Computed values

| crystal | space group | system | method | remark | result | experiment |
|---|---|---|---|---|---|---|
| orthorhombic Ge$_3$Si$_7$ | Imm2 | - | PBEsol | - | softest optical mode frequency at q = 0 (negative if unstable) 76.15 cm^-1 | - |
| In2Ga3AsP4 | R3m | - | PBEsol | doubtful: the gap is so narrow that the bands may be inverted | average electron effective mass 0.05 m_0 | - |
| tetragonal CaPtSiGe$_2$ | I4mm | +1.2% biaxial strain in the (110) plane | PBEsol | - | atomic volume 19.0 A^3/atom | - |
| monoclinic MgSnZn$_2$Te$_4$ | C2/m | on the lattice of CdSnZn2Te4 | HSE06 | - | calculated band gap E$_g$ 0.00 eV | - |
| monoclinic W$_2$SeS$_2$Te | Cm | -0.5% uniaxial strain along [001] | r²SCAN+rVV10 | - | softest optical mode frequency at q = 0 (negative if unstable) 20.03 cm^-1 | - |
| rhombohedral Hf$_2$V$_3$Mn | R$\bar{3}$m | - | HSE06 | - | DOS near E$_F$ (about ±0.2 eV) 0.790 states/eV per atom | - |
| monoclinic GeSi$_3$ | P2/m | -1% biaxial strain in the (010) plane | HSE06 | without LO-TO splitting | ω$_{max}$(Γ) 521 cm^-1 | Si0.75Ge0.25 (diamond-type random alloy, Fd-3m): highest zone-centre phonon 502 cm⁻¹ (film, 300 K, Raman scattering) |
| TiHfCAs | P-6m2 | - | HSE06 | - | E$_{form}$ -1.04 eV atom⁻¹ | - |
| hexagonal La2O3 | P-3m1 | - | LDA | - | atomic volume 15.6 A^3/atom | La2O3 (Ia-3): volume 18.62 Å³/atom (diffraction) |
| tetragonal Mg$_3$BN$_3$ | P4/mmm | +1% uniaxial strain along [001] | r2SCAN | - | length of lattice vector a 3.072 Å; c-axis lattice parameter 7.925 Å; crystallographic density D$_x$ 2.792 g cm⁻³; mean nearest-neighbor separation 1.757 Å; smallest first-neighbour distance of boron 1.342 Å; distance from boron to the furthest atom in its first coordination sphere 1.342 Å | Mg3BN3 (hexagonal, Mg3BN3(I), low-pressure phase, P63/mmc): density 2.39 g/cm³ |
| monoclinic Ca$_2$PbBr$_6$ | C2/m | +2.4% biaxial strain in the (001) plane | rVV10 | - | atomic volume 34.5 A^3/atom | - |
| triclinic AgZnAlSe$_3$ | P1 | - | PBEsol | - | maximum zone-centre vibrational frequency of the computational cell 378.4 cm^-1 | - |
| tetragonal CaZn$_2$GaSi | I4mm | - | TM | - | atomic volume 17.7 A^3/atom | - |
| MgTiNi4 | F-43m | - | LAK | - | DOS near E$_F$ (about ±0.2 eV) 0.737 states/eV per atom | - |
| Be2ZnCdSe4 | Pm | - | r2SCAN | doubtful | harmonic mean of the directional hole effective masses 0.704 m_0 | - |
| orthorhombic WAlO$_4$ | Cmmm | -4.5% uniaxial strain along [001], other dimensions held | PET-OMat-S (machine-learned potential) | doubtful: it relaxed to a cell whose proportions differ from the given one's by over 8% | softest optical mode frequency at q = 0 (negative if unstable) 115.4 cm^-1 | - |
| tetragonal Mn$_2$P | P4/nmm | - | PET-OMat-S (machine-learned potential) | not the ground state; without LO-TO splitting | ω$_{max}$(Γ) 416 cm^-1 | - |
| tetragonal Mg$_4$IrCu | I422 | - | vdW-DF-cx | - | atomic volume 18.1 A^3/atom | - |
| tetragonal Cs$_2$MoOF$_5$ | I4mm | - | r²SCAN+D3(BJ)-ATM | - | atomic volume 20.7 A^3/atom | - |
| ScZr2Zn6 | P6/mmm | - | PET-OMat-S (machine-learned potential) | - | compression modulus 93 GPa | - |
| Cd2Sn2AsSb3 | C2 | -1.5% uniaxial strain along [100] | SevenNet-l3i5 (machine-learned potential) | - | softest optical mode frequency at q = 0 (negative if unstable) 27.74 cm^-1 | - |
| orthorhombic La$_2$CuSi | Pmm2 | - | r2SCAN | - | E$_{form}$ -0.41 eV atom⁻¹ | - |
| tetragonal CdSn$_3$S$_4$ | P4/mmm | - | HSE06 | - | Hill shear modulus 28.58 GPa; Hill Young's modulus E$_H$ 73.64 GPa; elastic constant C$_{11}$ 96.89 GPa; elastic constant C$_{12}$ 53.17 GPa; elastic constant C$_{13}$ 22.40 GPa; elastic constant C$_{33}$ 132.3 GPa | - |
| ScInN2 | C2/m | - | PBEsol | - | compression modulus 195 GPa | - |